When In7Te10 in R32 (+2.4% biaxial strain in the (11-20) plane) is calculated with PBEsol, the volume per atom is 36.5 Å³ per atom. When unstrained In7Te10 (R32) is measured, the volume is 35.52 Å³/atom (diffraction).
We ran PET-OMat-S (machine-learned potential) on ordered Mg₀.₅Cd₀.₅GeP₂ in I4̄, no. 82 (+2.4% biaxial strain in the (001) plane) and found that its volume per atom is 23.2 Å³ per atom.
When Cs₂RbAgF₆ in Fm3̄m, no. 225 is calculated with r²SCAN, the volume per atom is 20.7 Å³ per atom.
When ordered Sn₀.₂₅Ge₀.₂₅Si₀.₅O₂ in C2, no. 5 is calculated with PBE, the volume per atom is 16.2 Å³ per atom.
We ran PET-OMat-S (machine-learned potential) on CoPd₂Fe in P4/mmm, no. 123 and found that its volume per atom is 13.5 Å³ per atom.
When Sn3STe2 in I4/mmm is calculated with r²SCAN, the volume per atom is 29.8 Å³ per atom.
We ran BLYP+D3 on KAlTe₂ in I4/mcm, no. 140 (-1% biaxial strain in the (001) plane) and found that its volume per atom is 33.2 Å³ per atom.
When In2GaAl3N6 in P31m (-2.4% uniaxial strain along [0001]) is calculated with PBE, the volume per atom is 12.4 Å³ per atom.
When RuCoNiSi₆ in P3m1, no. 156 (at 4.5 GPa) is calculated with MACE-MPA-0 (machine-learned potential), the volume per atom is 13.5 Å³ per atom.
When Zr₅Sn₃Se in P6₃/mcm, no. 193 (-0.8% biaxial strain in the (0001) plane) is calculated with PBEsol, the volume per atom is 20.8 Å³ per atom.
We ran MACE-MPA-0 (machine-learned potential) on FeCr2Se4 in C2/m (-3% biaxial strain in the (010) plane) and found that its volume per atom is 18.4 Å³ per atom.
When theta-TaN in P-6m2 (at 12 GPa) is calculated with PBEsol, the volume per atom is 10.3 Å³ per atom. In the lab, TaN (P-6m2) at ambient pressure shows a volume of 10.78 Å³/atom (diffraction).